PBEsol run on CdSiCS (P3m1, No. 156), -1% [0001] uniaxial strain (remark: without LO-TO splitting) finished: maximum zone-center phonon frequency (no LO-TO splitting) = 645 cm-1
PBEsol run on Zr₂CoAuSn₂ (R3m, No. 160) finished: V/N = 20.3 Å^3/atom
LAK run on InGaAlSb₃ (P3m1, No. 156) finished: effective mass of electrons = 0.05 mₑ
PBEsol run on InGa₃Al₂P₆ (R3, No. 146), -0.5% [11̄00] uniaxial strain finished: average Poisson strain = 0.120 %
PBE run on Fe₇Ni (Cmmm, No. 65) finished: V/N = 11.4 Å^3/atom
PBEsol run on VPtSi (F4̄3m, No. 216) finished: lowest ω_opt(Γ) (< 0 if imaginary) = 253.4 cm-1
PBE run on GaInAsBi (R3m, No. 160) (remark: without LO-TO splitting) finished: maximum zone-center phonon frequency (no LO-TO splitting) = 217 cm-1
MACE-MPA-0 (machine-learned potential) run on InSn (Pm-3m) finished: V/N = 27.3 Å^3/atom
mBJ run on Sn₂BiTaO₆ (Pmm2, No. 25) finished: effective mass of electrons = 1.03 mₑ
r²SCAN run on wurtzite BN, +1% [0001] uniaxial strain finished: strain energy = 1.894 meV atom⁻¹, uniaxial tensile stress (negative in compression) = 10.18 GPa
HSE06 run on HfTiZr₂O₈ (P1̄, No. 2), biaxial ε∥ = +3%, (001) plane finished: calculated Eg^dir = 3.950 eV
LDA run on PdCrO₂ (C2/m, No. 12), +3% [010] uniaxial strain (remark: doubtful: the average over energy may be far from the value at the Fermi level itself, and can even change the other way) finished: D(E) averaged from about 0.4 eV below to about 0.4 eV above EF = 0.377 states/eV per atom
LAK run on CaS (Fm3̄m, No. 225), constrained to the SrS lattice (remark: without LO-TO splitting) finished: maximum zone-center phonon frequency (no LO-TO splitting) = 148 cm-1
PBE run on α-Ge₃N₄ finished: volumetric mass density = 5.072 g/cm^3, average distance from each atom to its closest neighbor = 1.852 Å, lattice parameter a = 8.305 Å, unit cell dimension c = 6.006 Å, average of the 4 shortest interatomic distances from the Ge site = 1.859 Å; vs observed: density 5.25 g/cm³ (α), a = 8.196, c = 5.93 Å (α)
r²SCAN run on wurtzite AlN (P63mc), +1.2% biaxial strain in the (0001) plane finished: V/N = 10.6 Å^3/atom; vs observed: unstrained AlN (P63mc): volume 10.43 Å³/atom (diffraction)
PBE run on TiVP₄O₁₄ (P1, No. 1), biaxial ε∥ = -2%, (001) plane finished: calculated band gap = 0.27 eV